Fe₂NiF₆ (#136); r2SCAN; net magnetic moment μ 0.00 μB per atom
Gd₂Co₂Pb (#127); PBE+U; net magnetic moment μ 2.51 μB per atom
VIr4B2P (I4/mcm); PBE; net magnetic moment μ 0.14 μB per atom
MnSe (manganese monoselenide) (#166); SCAN; net magnetic moment μ 0.00 μB per atom
NiFe (#166), uniaxial [11-20] strain of +2%, laterally clamped; PBE; net magnetic moment μ 1.57 μB per atom [measured: unstrained NiFe (alloy, Fm-3m): saturation moment per atom = 1.64 μB (magnetic induction)]
VMoSSe₃ (#156), cell parameters taken from WMoSSe₃; rVV10; net magnetic moment μ 0.16 μB per atom
AlB2-type chromium diboride (#191), at p = 16 GPa; r2SCAN; net magnetic moment μ 0.64 μB per atom
Hf₂Nb₂CrN₅ (#139); LDA; net magnetic moment μ 0.20 μB per atom
Cd₃MnO₄ (#221), uniaxially strained by -4.5% along [001]; PBEsol; net magnetic moment μ 0.00 μB per atom
FeHf₂NbO₈ (#35); HSE06; net magnetic moment μ 0.42 μB per atom
CrN (chromium(III) nitride) (#139), biaxial ε_∥ = -0.5%, (001) plane; LDA; net magnetic moment μ 0.00 μB per atom
MnO (manganous oxide) (#131); PBEsol (remark: not the ground state); net magnetic moment μ 1.61 μB per atom
InCrV₂O₈ (#12), -3% biaxial strain parallel to (001), zero out-of-plane strain; PBEsol; net magnetic moment μ 0.25 μB per atom
AgCrZrS4 (P2/m); r2SCAN; net magnetic moment μ 0.43 μB per atom
Mn2Co2N (Cmmm), +1% uniaxial strain along [100]; PBEsol; net magnetic moment μ 1.40 μB per atom
Ag14Fe2O9 (P-3); r2SCAN; net magnetic moment μ 0.00 μB per atom
NaMn₂InTe₄ (#121), uniaxially strained by +1.5% along [110]; r2SCAN; net magnetic moment μ 0.00 μB per atom
MnCoNi₂ (#47), uniaxially strained by -2% along [100]; PBEsol; net magnetic moment μ 0.00 μB per atom
bcc elemental iron; LDA; net magnetic moment μ 2.01 μB per atom [measured: saturation moment per atom = 2.2 μB (bcc, 0 K)]
CoRu3GeSi3 (Pm); WC; net magnetic moment μ 0.05 μB per atom
Cu3Au-type MnPt₃, at p = 12 GPa; r2SCAN; net magnetic moment μ 1.14 μB per atom [measured: MnPt3 (Cu3Au type, Pm-3m) at ambient pressure: saturation moment per atom = 1.03 μB (77 K)]
TiTaO4 (Cmmm); revPBE; net magnetic moment μ 0.11 μB per atom
CdI2-type cobaltous bromide, moments aligned ferromagnetically; LDA (VWN); net magnetic moment μ 1.00 μB per atom
K₂OsCl₄Br₂ (#44), at p = 2 GPa; PBEsol; net magnetic moment μ 0.22 μB per atom
Ba2FeTaO6 (P4/mmm), at 12 GPa; PBEsol; net magnetic moment μ 0.32 μB per atom
MoVS₄ (#187), biaxial ε_∥ = -0.5%, (0001) plane; r2SCAN; net magnetic moment μ 0.16 μB per atom
TaCo2 (Fd-3m), on the lattice of TaV2; r2SCAN; net magnetic moment μ 1.30 μB per atom
Co₂AgCu (#8); BLYP; net magnetic moment μ 0.77 μB per atom
MnHg₂Te₃ (#8), sheared by +3% between the [010] and [001] axes; LDA; net magnetic moment μ 0.00 μB per atom
TiPtSe₂Te₂ (#164), at p = 1 GPa; WC; net magnetic moment μ 0.05 μB per atom
SnReSe₄ (#10); rev-vdW-DF2; net magnetic moment μ 0.13 μB per atom
Ni₃Fe (#139); revPBE; net magnetic moment μ 1.15 μB per atom [measured: Fe0.25Ni0.75 (Pm-3m): saturation moment per atom = 1.22 μB (single crystal, 300 K, atomically ordered, volume magnetization)]